When hexagonal gallium telluride is calculated with PBE+D3(BJ), the volume is 30 Å³/atom. Experiment gives GaTe (C2/m) a volume of 29.94 Å³/atom (diffraction).

We ran PET-OMAD-S (machine-learned potential) on cubic ordered Sc0.25Al0.75N [Pm-3m] and found that its volume is 9 Å³/atom.

We ran r2SCAN+D3(BJ) on WMoS4 [Pmmn] and found that its volume is 18 Å³/atom.

We ran DFT-PBEsol on trigonal Ga2CO [P3m1] and found that its volume is 12 Å³/atom.

We ran DFT-PBE on body-centered cubic molybdenum and found that its volume is 16 Å³/atom. Experimentally, it has a volume of 15.58 Å³/atom (diffraction).

We ran PET-OMat-S (machine-learned potential) on trigonal InAl2As3 [P3m1] and found that its volume is 25 Å³/atom.

When rhombohedral LuGaO3 [R3c] is calculated with MACE-MPA-0+D3(BJ) (machine-learned potential), the volume is 11 Å³/atom.

When monoclinic ordered In0.25Al0.75As0.75Sb0.25 [Cm] is calculated with MACE-MPA-0 (machine-learned potential), the volume is 26 Å³/atom.